Calculated properties

r2SCAN+U predicts that low-temperature 4H-strontium manganite has a cell volume per atom of 11.7 Å3/atom. As measured, SrMnO3 (P63/mmc) has a volume of 11.64 Å³/atom (diffraction).